Computed values

CdBiO2Br in I4mm, no. 107 by r²SCAN => electronic dielectric constant 5.27
Ta2Ca2O7 in C2/m, no. 12 by r²SCAN => electronic dielectric constant 3.20, lowest zone-center optical phonon frequency 70 cm^-1, frequency of the highest optical mode at the Γ point (LO–TO splitting included) 950 cm^-1
Fe2SiO4 spinel by HSE06, on the structure from r2SCAN+U => electronic dielectric constant 3.83; vs experimental value: Fe2SiO4 (Pnma): electronic permittivity = 3.5 (along b, 295 K, oscillator fit to polarized infrared reflectance)
Ba2MgB2O6 in R-3m, no. 166 by r²SCAN => electronic dielectric constant 3.27, lowest zone-center optical phonon frequency 59 cm^-1, frequency of the highest optical mode at the Γ point (LO–TO splitting included) 1333 cm^-1
GaMg2CuS4 in I-42m, no. 121 by B3LYP => electronic dielectric constant 4.77, lowest zone-center optical phonon frequency 81 cm^-1, frequency of the highest optical mode at the Γ point (LO–TO splitting included) 413 cm^-1
ZrCs2O3 in Cmcm, no. 63 by PBE0 => electronic dielectric constant 3.19, lowest zone-center optical phonon frequency 37 cm^-1, frequency of the highest optical mode at the Γ point (LO–TO splitting included) 737 cm^-1
Zn2MgSe3 in Cc, no. 9 by r2SCANh => electronic dielectric constant 5.32, lowest zone-center optical phonon frequency 56 cm^-1, frequency of the highest optical mode at the Γ point (LO–TO splitting included) 319 cm^-1
Zn2AgF5 in Cmcm, no. 63 by r2SCAN0 => electronic dielectric constant 2.35, lowest zone-center optical phonon frequency 50 cm^-1, frequency of the highest optical mode at the Γ point (LO–TO splitting included) 500 cm^-1